Calculated properties

Formula & Symmetry & Case & Method & Remark & Theoretical energy gap [eV] & lab value \\
\hline
GeScSbSe4 & I-4m2, #119 & -2.4% uniaxial strain along [001] & LDA & doubtful: the gap is so narrow that the bands may be crossed or inverted & 0.05 & - \\
Sr2Bi2O5 & P21/c, #14 & on the lattice of Ba2Bi2O5 & HSE06@PBE & - & 3.20 & - \\
ScCuOTe & Pmm2 & - & WC & - & 0.00 & - \\
Zr2CN & P4/mmm, #123 & +1.2% biaxial strain in the (001) plane & PBEsol & - & 0.00 & - \\
SnSi4Ge5 & I-4m2, #119 & - & HSE06 & - & 0.89 & - \\
ScCu2InO4 & P-3m1 & +2% uniaxial strain along [1-100] & GW (G0W0@PBE) & - & 1.56 & - \\
hexagonal diamond Si & P63/mmc & +1% uniaxial strain along [1-100], other dimensions held & PW91 & - & 0.40 & unstrained Si (4-layer polytype, P63/mmc): band gap = 1.2 eV (optical transmission) \\
TlAlSe2 & I4/mcm, #140 & +2.25% biaxial strain in the (100) plane, other dimensions held & PBE0@PBE & - & 1.61 & - \\